Calculated properties

* Ga2S3 (space group No. 44): PBEsol volume 21 Å³/atom; vs observed: Ga2S3 (Cc): volume 21.34 Å³/atom (294 K, diffraction)
* NaSbO3 (space group Pm-3m): r2SCAN volume 12 Å³/atom; vs observed: NaSbO3 (R-3): volume 12.92 Å³/atom (diffraction)
* CsCuS (space group No. 63): r2SCAN+rVV10 volume 34 Å³/atom
* TiSe3 (space group No. 59): r2SCAN+rVV10 volume 22 Å³/atom